Calculated properties

ZrFe$_{10}$Si$_{2}$ (C2/m, monoclinic) by DFT (PBEsol) (remark: doubtful: it relaxed to a cell whose proportions differ from the given one's by over 8%) => electronic density of states near the Fermi level (within about 0.4 eV) 1.001 states/eV per atom, spin polarisation in the vicinity of the Fermi level -15.11 %, max. atomic spin moment m$_{s}$ 2.135 Bohr magnetons
BeTl$_{2}$GeTe$_{4}$ (I$\bar{4}$2m, tetragonal), (001) surface, 6.5 Å thin film by r2SCAN meta-GGA => surface energy per unit area 0.49 J/m^2
Ca$_{6}$Sn$_{2}$NF (Fm$\bar{3}$m, cubic) by r²SCAN+SOC => formation energy per atom -1.44 eV/atom
SrMgGe (Pnma, orthorhombic), (001) surface, 4.2 Å thin film by HISS => E$_{vac}$ − E$_{CBM}$ 1.84 eV
cubic BaSnO$_{3}$, $\mathrm{Mg_{Sn}}$ center, 1 out of 8 by WC (remark: doubtful: it includes the strain energy of another functional's geometry) => substitution energy E$_{sub}$ 0.71 eV
InAu3Sn (Pmmn) by r2SCAN meta-GGA => lattice parameter a 3.899 Å, b-axis length 5.691 Å, c-axis length 9.575 Å, theoretical density 12.89 g/cc, mean NN distance 2.804 Å, mean interatomic distance between tin and its 8 nearest neighbouring atoms 2.965 Å
Al$_{6}$Ge$_{5}$ (R$\bar{3}$c, rhombohedral), $\mathrm{Ag_{Ge}}$ center (6-fold site), 1 out of 20 by PET-OMAD-S (machine-learned potential) => substitution energy E$_{sub}$ 0.84 eV
Ga$_{4}$Al$_{4}$Te$_{3}$SeS$_{4}$ (P3m1, trigonal) by rev-vdW-DF2 => energy of mixing ΔE$_{mix}$ (reference states: GaAlTeS and GaAlSeS, both in space group P3m1) 1.533 meV/atom
Ga$_{3}$Al$_{2}$P$_{4}$Sb (R3m, rhombohedral), (11$\bar{2}$0) surface, 5.9 Å thin film by HSE06 hybrid DFT => calculated E$_{g}$ (direct) 0.746 eV
BaO (P6$_{3}$/mmc, hexagonal), (10$\bar{1}$0) surface, 15.6 Å thin film by SevenNet-l3i5 (machine-learned potential) => surface energy per unit area 0.42 J/m^2
Cd$_{4}$MgZn$_{3}$O$_{8}$ (P1, triclinic) by DFT (PBEsol) => formation energy per atom -1.36 eV/atom
CuZnF5 (C2/c), O substituting for F (site 1 of 3), 1 in 20 by PBEsol+DMFT (remark: not the ground state) => long-time d-shell moment in the paramagnet (maximum over sites) 1.818 Bohr magnetons, largest instantaneous d-electron local moment 1.861 Bohr magnetons
Ga$_{4}$SnSb$_{2}$Se (I$\bar{4}$2m, tetragonal), $\mathrm{Bi_{Sb}}$ center, 1 out of 10 by PBEsol+D3(BJ) (remark: doubtful: it includes the strain energy of another functional's geometry) => substitution energy E$_{sub}$ 0.42 eV
UPS (P4/nmm, tetragonal), (100) surface, 14.8 Å thin film by DFT (PBEsol) => work function φ 3.69 eV
ZrFe$_{6}$Ge$_{6}$ (P6/mmm, hexagonal), (10$\bar{1}$1) surface, 3.8 Å thin film by r2SCAN meta-GGA (remark: not the ground state; doubtful) => work function φ 4.77 eV
In$_{2}$Ti$_{2}$O$_{7}$ (C2/m, monoclinic), (110) surface, 15.6 Å thin film by DFT (PBEsol) => E$_{vac}$ − E$_{CBM}$ 4.27 eV
PbSn$_{3}$Te$_{4}$ (Cmmm, orthorhombic) by SG4 => modulus of rigidity (Hill average) 28.98 GPa, Young's modulus E in the Hill approximation 72.33 GPa, Poisson's ratio (Voigt–Reuss–Hill average) 0.248, polycrystalline longitudinal sound velocity 3.481 km/s, v$_{t}$ (polycrystal) 2.015 km/s, Θ$_{D}$ (elastic) 211.5 K
Au$_{2}$InAl$_{3}$ (P$\bar{4}$m2, tetragonal), neutral $\mathrm{Au_{i}}$ center, 24-atom simulation cell, with respect to the elemental phases by vdW-DF-cx (remark: doubtful: it includes the strain energy of another functional's geometry) => ΔE$_{f}$ 0.70 eV
InAl4N5 (I-4) by PBE0-1/3 => calculated largest energy gap near the Fermi level 5.643 eV, calculated energy of the lowest unoccupied state relative to the highest occupied state 5.643 eV [expt.: Al0.8In0.2N (alloy, P63mc): band gap 4.24 eV (film, along c, 300 K, spectroscopic ellipsometry)]
Cs$_{2}$CdNiF$_{6}$ (Fm$\bar{3}$m, cubic) by HSE06 hybrid DFT (remark: not the ground state) => Poisson's ratio (Voigt–Reuss–Hill average) 0.290, polycrystalline longitudinal sound velocity 4.443 km/s, v$_{t}$ (polycrystal) 2.415 km/s, Θ$_{D}$ (elastic) 315.6 K
MnFe$_{4}$Co (P3m1, trigonal), (11$\bar{2}$0) surface, 4.9 Å thin film by SevenNet-0 (machine-learned potential) => surface energy per unit area 2.13 J/m^2
YSc2Te4 (C2/m) by r2SCAN meta-GGA => electronic density of states near the Fermi level (within about 0.2 eV) 0.504 states/eV per atom
W$_{2}$S$_{3}$Se (Imm2, orthorhombic), $\mathrm{Cl_{S}}$ center (site 3 of 3), 1 out of 12 by rVV10 => calculated energy of the lowest unoccupied state relative to the highest occupied state 0.000 eV
K2PbSnAs2 (P3m1), neutral As-on-Sn antisite, 24-atom cell by WC => calculated energy of the lowest unoccupied state relative to the highest occupied state 0.000 eV
La$_{2}$Cu$_{4}$GeP$_{3}$ (P$\bar{4}$m2, tetragonal) by r2SCAN meta-GGA => volume per atom 17.0 Å³/atom
Cd8S7Se (Pmm2), neutral S vacancy (site 1 of 5), 32-atom cell, from the pure elements by DFT (PBEsol) => ΔE$_{f}$ 2.98 eV
LaPtGa$_{2}$, (001)-oriented slab, around 9 Å in thickness, indices relative to the ordered structure's axes by r2SCAN meta-GGA => work function φ 3.97 eV
TaW$_{3}$ (Immm, orthorhombic), (010) surface, 6.7 Å thin film by rMS-RPBEl => calculated band gap E$_{g}$ 0.00 eV
rock-salt CrN (Fm-3m) by r2SCAN meta-GGA (remark: not the ground state) => net spin moment 1.47 μ_B/atom
HfZrI$_{3}$BrCl$_{2}$ (P1, triclinic) by DFT-LDA (remark: doubtful) => electronic density of states near the Fermi level (within about 0.4 eV) 0.523 states/eV per atom
RuCoNi2 (P-6m2) by DFT (PBEsol) => electronic density of states near the Fermi level (within about 0.2 eV) 1.323 states/eV per atom, avg. Fermi velocity v$_{F}$ 2.554 10⁵ m/s, spin polarisation in the vicinity of the Fermi level -36.41 %, max. atomic spin moment m$_{s}$ 1.779 Bohr magnetons
double perovskite Ca$_{2}$CoTeO$_{6}$ by r2SCAN meta-GGA (remark: doubtful: the cell isn't fully relaxed) => directionally averaged hole effective mass (harmonic mean) 4.238 m₀, max. atomic spin moment m$_{s}$ 2.636 Bohr magnetons [expt.: ordered moment 2.37 μB (for Co, at 2.2 K, by neutron diffraction, on a powder)]